Calculated properties

PBE0@PBE run on MoWS₄ in P3̄m1, -2% biaxial strain in the (0001) plane finished: calculated min. direct gap = 3.195 eV [experimental value: unstrained MoWS4 (alloy, P63/mmc): smallest direct gap 1.92 eV (80 K, reflectance)]